Simulation summary

At the SevenNet-l3i5 (machine-learned potential) level, Al4P2AsSb (space group Pmm2) (+1% uniaxial strain along [010]) shows a V/N of 23.7 Å^3/atom.
According to PBE, TiVMoN₃ (space group P3m1) (3 GPa) has a V/N of 9.4 Å^3/atom.
At the PET-MAD-S 1.6 (machine-learned potential) level, Fe2S3 (space group R-3c) shows a V/N of 13.5 Å^3/atom.
According to PBE, PtAuIn2Ge2 (space group R-3m) (+1.6% uniaxial strain along [11-20]) has a V/N of 22.1 Å^3/atom.
According to SevenNet-l3i5 (machine-learned potential), Hf₂ZrTiS₈ (space group P-42m) has a V/N of 20.3 Å^3/atom.
At the PBEsol level, Sn₃As₂ (space group Pn-3m) shows a V/N of 29.9 Å^3/atom.
According to PBEsol, TaSiC₂ (space group P3m1) has a V/N of 12.2 Å^3/atom.
According to LDA, Y3BiO4Se2 (space group Amm2) (+0.5% biaxial strain in the (010) plane) has a V/N of 17.1 Å^3/atom.
According to PBEsol, CoZnO₃ (space group R-3) has a V/N of 9.3 Å^3/atom.
According to rigid-ion Morse (force field), MgZnAl₄O₈ (space group F-43m) has a V/N of 9.4 Å^3/atom.
According to PBEsol, HfZrO₄ (hafnium zirconate) (space group Pc) (7.5 GPa) has a V/N of 10.9 Å^3/atom.
According to MACE-MPA-0+D3(BJ) (machine-learned potential), SnGeO₄ (space group P-42₁m) has a V/N of 10.9 Å^3/atom.
According to r2SCAN, IrGa3 (space group P42/mnm) has a V/N of 17.6 Å^3/atom.
According to PBEsol, CaPdF6 (space group R-3) has a V/N of 14.3 Å^3/atom. In experiments on it, the volume is 14.18 Å³/atom (diffraction).
According to MACE-MPA-0 (machine-learned potential), β-MgPd3 (space group Pm-3m) has a V/N of 15.9 Å^3/atom.
According to PBEsol, Zr₂Si₃C₃Sn₂ (space group P3m1) (2 GPa) has a V/N of 15.9 Å^3/atom.